According to DFT-PBEsol, BeCo₃O₄ (P3m1, trigonal) (on the lattice of BeMg3O4) (remark: doubtful) has a density of states within about 0.2 eV of the Fermi energy of 0.884 states/eV per atom and a spin polarization around the Fermi energy of -71.70 %.
According to DFT-PBEsol, CeTe (Fm-3m) (+1.5% biaxial strain in the (001) plane) (remark: doubtful) has a density of states within about 0.2 eV of the Fermi energy of 3.981 states/eV per atom.
At the optB86b-vdW level, O₅Ta₂ (Cmmm, orthorhombic) (-1% uniaxial strain along [010]) shows a theoretical minimum direct band gap of 2.747 eV. Measurements on unstrained O5Ta2 (Amm2) find a band gap of 4.0 eV (powder, diffuse reflectance).
According to PBE+D3(BJ), GeF2 (Pnma) (+3% biaxial strain in the (010) plane) has a unit-cell parameter a of 8.676 Å, a b of 5.298 Å, a unit-cell parameter c of 4.491 Å, a mass density of 3.559 g/cm³, an avg. NN distance r_NN of 1.898 Å and a shortest Ge nearest-neighbour distance of 1.849 Å. In the lab, unstrained GeF2 (orthorhombic, P212121) shows a density of 3.64 g/cm³ (298 K).
According to DFT-PBEsol, CuTi (P6₃/mmc, hexagonal) (remark: without LO-TO splitting) has a highest phonon wavenumber at q = 0 (without LO–TO splitting) of 252 cm^-1.
At the DFT-PBEsol level, O₄ScTa (P4̄m2, tetragonal) shows an electron effective mass of 0.65 mₑ.
At the DFT (LDA) level, RuVO4 (Cmmm) (-0.5% biaxial strain in the (001) plane) shows a density of states within about 0.2 eV of the Fermi energy of 0.592 states/eV per atom.
According to DFT (LDA), AsTi (P6₃/mmc, hexagonal) (started as P63/mmc) (remark: doubtful: it includes the strain energy of another functional's geometry) has a heat of formation of -1.00 eV per atom.